Cd2STe (space group Pmc21) by r2SCAN → K_0 49 GPa
rhombohedral InSr (space group R-3m), starting prototype: CuPt by HSE12s → K_0 23 GPa
Mn2Al (space group I4/mmm) by PBEsol → K_0 225 GPa
trigonal ZrFr2H6 (space group P-3m1) by r2SCAN → K_0 13 GPa
ZrRhPdAg (space group Pmmm), on the lattice of ZrRhPdCu by r2SCAN → K_0 255 GPa
monoclinic InCuMgTe3 (space group Cm) by PBEsol → K_0 45 GPa
orthorhombic Ga2AlZnBa (space group Imm2) by HSE06 → K_0 51 GPa
cubic Ir4YMg (space group F-43m) by MACE-MPA-0 (machine-learned potential) → K_0 197 GPa
trigonal Ca2TeCl2 (space group P-3m1) by rev-vdW-DF2 → K_0 38 GPa
cubic AlNi (space group P213) by r2SCAN → K_0 170 GPa; vs experiment: AlNi (Pm-3m): bulk modulus 158 GPa
HgZn2Te3 (space group Cm), Cm order by Stillinger-Weber (force field) → K_0 52 GPa
monoclinic ZnHgMg2Te4 (space group Cm) by PET-OMAD-S (machine-learned potential) → K_0 38 GPa
rhombohedral CdPd3Mg4 (space group R-3m) by PBEsol → K_0 89 GPa